Simulation summary

Formula  Space group  Case  experiment  Method  Remark  Formation energy [eV/atom]
Ti₂ZrHfN₄  Pmmm  -  -  PBEsol  -  -2.12
AlIn₂BSb₄  Cm  -  -  r²SCAN  -  0.08
wurtzite SiGe  P6₃mc  -  -  PBE  -  0.05
NbHfSe₂Te₂  -  2D sheet  -  PBE  -  -0.82
WReSe4  P-6m2  -  -  rev-vdW-DF2  -  -0.31
RuCo2IrSi8  Pmmm  -  -  optB86b-vdW  doubtful: it includes the strain energy of another functional's geometry  -0.39
ReMo₂WS₈  P6̄m2  -  -  PBE+rVV10L  doubtful: it includes the strain energy of another functional's geometry  -0.78
FeMnNi  Fmm2  -  -  PET-OMat-S (machine-learned potential)  -  0.02
Nb₄C₃Ge  P6₃/mmc  -  -  PBEsol  -  -0.66
Sn₄SSe₂Te  Pmm2  -  -  WC  -  -0.44
Ti2Pt3SSe9  P3m1  -  -  rVV10  doubtful: it includes the strain energy of another functional's geometry  -0.62
GeZrSi₂O₈  I4̄m2  -  -  PBEsol  -  -2.57
Ge3C  R3m  -  -  optB86b-vdW  doubtful: it includes the strain energy of another functional's geometry  0.56
CuPt-ordered GaAlAs2  R3m  -  -  PBEsol  -  -0.37
Ti₂ZrHfO₈  I4̄m2  -  -  PBE  -  -3.19
Ta3S4  P63/m  -  -  r²SCAN  doubtful: it includes the strain energy of another functional's geometry  -1.17
HfTiO4  P-4m2  -  HfTiO4 (orthorhombic alpha-PbO2 type, disordered, Pbcn): formation enthalpy = -2034 kJ/mol (powder, 298 K, oxide-melt solution calorimetry with tabulated oxide enthalpies)  PBE  -  -3.16
TiTaC  P3̄m1  -  -  r²SCAN  -  -0.69
IrRu₂  Immm  -  -  SCAN  doubtful: it includes the strain energy of another functional's geometry  0.02
Ga₇N₂P₅  R3m  -  -  r²SCAN  doubtful: it includes the strain energy of another functional's geometry  -0.36
TaNbTe₄  P6̄m2  -  -  PET-OMat-S (machine-learned potential)  doubtful: it includes the strain energy of another functional's geometry  -0.39
Nb₈Ag₂O₂₁  C2/m  -  -  LAK  doubtful: it includes the strain energy of another functional's geometry  -2.73
Al₂NiRu  P4/mmm  -  -  r²SCAN  doubtful: it includes the strain energy of another functional's geometry  -0.73
In2NP  P-4m2  -  -  LDA  -  -0.05
Zr₂InNaO₆  P4/mmm  -  -  MACE-MPA-0 (machine-learned potential)  -  -2.47
GeSiC₂  P4̄m2  -  -  r²SCAN+rVV10  -  -0.03
InB3P4  P-43m  -  -  revTPSS  -  0.11
rock salt germanium monotelluride  -  -  GeTe (R3m): formation enthalpy = -33.5 kJ/mol  PBEsol  -  -0.10
Pt₂CoSi₆  P3̄m1  -  -  PBE  -  -0.45
SnNi₂Hf₂  P4/mbm  -  -  SevenNet-0 (machine-learned potential)  -  -0.59
Pt₃Co₃FeMn  P4mm  -  -  PBEsol  -  -0.08
TiHfGe₂  P2₁/m  -  -  PBE  -  -0.60